Computed values

[r²SCAN] PbFCl-type lanthanum fluoride selenide: formation enthalpy = -3.34 eV atom⁻¹
[r²SCAN] RuIr4Ga5 in P4/mmm: formation enthalpy = -0.45 eV atom⁻¹
[r²SCAN] AlMn3Nb2 in P63/mmc, #194: formation enthalpy = -0.19 eV atom⁻¹
[r²SCAN] MgNZr3 in Pmmm, #47: formation enthalpy = -0.79 eV atom⁻¹
[r²SCAN] NiPtScSn in F-43m, #216: formation enthalpy = -0.73 eV atom⁻¹
[r2SCAN+rVV10] Cl8In2KTl in I-4, #82: formation enthalpy = -1.56 eV atom⁻¹
[r2SCAN+rVV10] CsS2SeSn in P-1, #2: formation enthalpy = -0.86 eV atom⁻¹
[r2SCAN+rVV10] Cl6In2Th in P21/c, #14: formation enthalpy = -1.84 eV atom⁻¹
[r2SCAN+rVV10] C16H12Br2CuN2O2 in P-1, #2: formation enthalpy = -0.08 eV atom⁻¹
[r²SCAN] As4Ba2Pd3Pt in P-4m2, #115: formation enthalpy = -0.83 eV atom⁻¹
[r2SCAN+rVV10] Br4ClNa5 in Immm, #71: formation enthalpy = -1.86 eV atom⁻¹
[r²SCAN] FePPd4Pt in P4/mmm, #123: formation enthalpy = -0.40 eV atom⁻¹
[r2SCAN+U] Na4NpO5 in I4/m, #87: formation enthalpy = -2.42 eV atom⁻¹; vs experiment: formation enthalpy = -2300 kJ/mol (298.15 K, solution calorimetry)
[r2SCAN+U+rVV10] Hg2CoBr6 in C2/c: formation enthalpy = -0.54 eV atom⁻¹
[r²SCAN] HgTb in Pm-3m, #221: formation enthalpy = -0.59 eV atom⁻¹
[r²SCAN] C9Zr10 in C2/c, #15: formation enthalpy = -0.99 eV atom⁻¹
[r²SCAN] Cu4ZnZr5 in P4/mmm, #123: formation enthalpy = -0.15 eV atom⁻¹
[r²SCAN] CoFe4Ga2 in R-3m, #166: formation enthalpy = -0.10 eV atom⁻¹
[r²SCAN] Mg8Pd2Sn3 in Cmmm: formation enthalpy = -0.28 eV atom⁻¹
[r²SCAN] AgIn4Ir in I4/mcm, #140: formation enthalpy = -0.15 eV atom⁻¹
[r2SCAN+U] CaNi2O4 in C2/m, #12: formation enthalpy = -1.58 eV atom⁻¹
[r²SCAN] AgAlScY in F-43m, #216: formation enthalpy = -0.36 eV atom⁻¹
[r²SCAN] F7K3Sr in Cm, #8: formation enthalpy = -2.72 eV atom⁻¹
[r²SCAN] B4Fe3 in Immm, #71: formation enthalpy = -0.15 eV atom⁻¹